Calculated properties

In3GaSe3S, sheet, +2.4% biaxial strain in its plane by r²SCAN → harmonic mean of the directional hole effective masses 2.552 m_0
rutile SnO$_{2}$ (P4$_{2}$/mnm, No. 136) by HSE06@PBE → calculated smallest direct gap 2.376 eV [expt.: band gap 3.6 eV (300 K, optical)]
GaAlO$_{3}$ (R3, No. 146) by LAK → conduction-band effective mass 0.34 m_0
MnB$_{2}$ZrO$_{6}$ (R-3, No. 148) by PBE → atomic volume 11 Å^3/atom